According to r2SCAN+rVV10, Fr$_{2}$P$_{2}$S$_{6}$ in Immm has an electron density-of-states effective mass of 3.4 mₑ, a CB effective density of states at 300 K of 1.6e+20 cm^-3, an energy of the next conduction band above the lowest one of 0.67 eV, a hole eff. mass of 2.2 mₑ, a density-of-states mass m$_{d}$* for holes of 4.4 mₑ and an effective density of states in the valence band at 300 K of 2.3e+20 cm^-3.
At the r2SCAN+U+rVV10 shifted to the HSE06 gap level, C5H12MnN2O9 in P-1 shows a photon energy at which the direct absorption coefficient reaches 1 μm⁻¹ of 3.77 eV, a calculated absorption threshold measured from the band-gap energy of 0.08 eV, a photon energy at which the direct absorption coefficient reaches 10 μm⁻¹ of 5.20 eV, a direct-transition absorption coefficient α(589 nm) of 0.00 per μm and an ideal PCE at 0.5 μm absorber thickness (direct transitions only) of 0.3 %.
According to DFT (r2SCAN), RbH$_{2}$I$_{3}$O$_{9}$ in P1 has a C44 of 14.4 GPa, a C55 of 12.5 GPa, a C66 of 16.7 GPa, a C14 of 0.8 GPa, a C15 of -3.0 GPa and a C16 of 4.4 GPa.
According to DFT (r2SCAN), Sr$_{4}$Pd$_{3}$Ag in Pmm2 has a first-neighbor distance r(Pd–Ag) of 2.79 Å, a minimum Pd–Pd interatomic distance of 2.83 Å, a first-neighbor distance r(Sr–Pd) of 3.16 Å and a first-neighbor distance r(Sr–Ag) of 3.25 Å.
At the hybrid DFT (HSE06) level, C$_{14}$H$_{10}$Cl$_{4}$Fe$_{2}$N$_{8}$ in P2$_{1}$/c shows a calculated VBM–CBM gap of 2.9 eV.
At the r2SCAN+rVV10 level, Rb3Mg2Cl7 in I4/mmm shows a conduction-band effective mass of 0.44 mₑ.
According to DFT (r2SCAN), Ca2Cr2N3 in C2/m has a C46 of 6.9 GPa.
According to DFT (r2SCAN), Mg$_{3}$PdPt$_{12}$ in P4/mmm has a first-neighbor distance r(Mg–Pt) of 2.77 Å, a first-neighbor distance r(Pd–Pt) of 2.77 Å and a minimum Pt–Pt interatomic distance of 2.77 Å.
According to DFT (r2SCAN), KNa$_{3}$Au$_{2}$As$_{2}$ in Pm has an average QTAIM charge of K of 0.73 e, an average QTAIM charge of Na of 0.83 e, an average QTAIM charge of Au of -0.58 e and an average QTAIM charge of As of -1.03 e.
According to DFT (r2SCAN), Sr$_{3}$Sn$_{5}$ in Cmcm has a G-modulus of 20.4 GPa, a Young's modulus E of 51.5 GPa, a Poisson's ratio ν of 0.26, a density ρ of 5.60 g/cm^3, a B of 35.7 GPa and a Ranganathan–Ostoja-Starzewski anisotropy index of 0.13.
According to DFT (r2SCAN), YBe$_{13}$ in Fm-3c has an Y 4d projected DOS at the Fermi level (states/eV per Y atom) of 0.59.
According to r2SCAN+rVV10 shifted to the HSE06 gap, Hg3Te2Cl2 in I213 has a n$_{∞}$ of 2.63, a high-frequency dielectric constant of 6.91, a n(589 nm) of 2.88, an Abbe's number of 7.5, a photon energy at which the direct absorption coefficient reaches 1 μm⁻¹ of 2.94 eV and a calculated absorption threshold measured from the band-gap energy of 0.16 eV. Experiment gives Hg3Te2Cl2 (I213) a refractive index of 2.68 (at 700 nm, measured dispersion).
At the DFT (r2SCAN) level, AgCuZrSe$_{3}$ in P2$_{1}$/m shows an electron effective mass m$_{e}$* along the b direction of 0.41 mₑ, an electron effective mass at 6° from the normal to the bc plane of 0.70 mₑ and a m$_{e}$* (6° from [001]) of 4.1 mₑ.
According to r2SCAN+rVV10, Ag3TeI in R3 has an average volume of silver atoms by Bader partitioning of 21.1 Å3, an average volume of tellurium atoms by Bader partitioning of 31.5 Å3 and an average volume of iodine atoms by Bader partitioning of 36.4 Å3.
According to r2SCAN+rVV10, C$_{12}$H$_{4}$F$_{4}$I$_{2}$N$_{2}$ in P-1 has a m*$_{h}$,a of 2.9 mₑ and a hole effective mass at 2° from the normal to the ac plane of 7.1 mₑ.
According to DFT (r2SCAN), Hf$_{2}$Nb$_{2}$C$_{3}$ in C2/m has a C11 of 379 GPa, a C12 of 119 GPa, a C13 of 144 GPa, a C22 of 431 GPa, a C23 of 103 GPa and a C33 of 426 GPa.
According to DFT (r2SCAN), Pd3Te2 in Ibam has a number of electrons in occupied 4d states per Pd atom of 9.2, a centre of gravity of the occupied Pd 4d states with respect to the Fermi energy of -3.07 eV, a number of electrons in occupied 5s states per Te atom of 1.8, a centre of gravity of the occupied Te 5s states with respect to the Fermi energy of -12.13 eV, a number of electrons in occupied 5p states per Te atom of 4.1 and a centre of gravity of the occupied Te 5p states with respect to the Fermi energy of -4.27 eV.
At the DFT (r2SCAN) level, Zr$_{2}$Pd$_{4}$Au$_{3}$ in C2/m shows a Zr 4d projected DOS at the Fermi level (states/eV per Zr atom) of 0.78, a Pd 4d projected DOS at the Fermi level (states/eV per Pd atom) of 0.17 and an Au 5d projected DOS at the Fermi level (states/eV per Au atom) of 0.074.
At the r2SCAN + spin-orbit coupling level, K$_{2}$Zn$_{2}$TeO$_{6}$ in C2/m shows a r2SCAN band gap with spin-orbit coupling of 2.85 eV.
According to r2SCAN+rVV10, CsAgCdCl$_{4}$ in P2$_{1}$/m has an electron density-of-states effective mass of 0.46 mₑ, a CB effective density of states at 300 K of 7.8e+18 cm^-3, an energy of the next conduction band above the lowest one of 1.39 eV, a hole eff. mass of 2.6 mₑ, a density-of-states mass m$_{d}$* for holes of 7.1 mₑ and an effective density of states in the valence band at 300 K of 4.8e+20 cm^-3.
At the DFT (r2SCAN) level, Au5Ga4 in I4/m shows a real relative permittivity (n² − k²) at 633 nm of -12 and an absorptive part ε$_{2}$ of the complex permittivity for 633 nm light of 21.
At the DFT (r2SCAN) level, Sc3ZrBi2 in P-4m2 shows a number of electrons in occupied 3d states per Sc atom of 1.9, a centre of gravity of the occupied Sc 3d states with respect to the Fermi energy of -1.64 eV, a number of electrons in occupied 4d states per Zr atom of 3.3, a centre of gravity of the occupied Zr 4d states with respect to the Fermi energy of -1.65 eV, a number of electrons in occupied 6s states per Bi atom of 1.6 and a centre of gravity of the occupied Bi 6s states with respect to the Fermi energy of -11.77 eV.
According to DFT (r2SCAN), Ca$_{3}$Al$_{2}$Sn$_{2}$ in Immm has a volume of 28 Å3/atom.
According to DFT (r2SCAN), LaY$_{5}$S$_{6}$ in C2/m has a G-modulus of 45.6 GPa, a Young's modulus E of 118 GPa, a Poisson's ratio ν of 0.30, a density ρ of 4.92 g/cm^3, a B of 96.6 GPa and a Ranganathan–Ostoja-Starzewski anisotropy index of 2.8.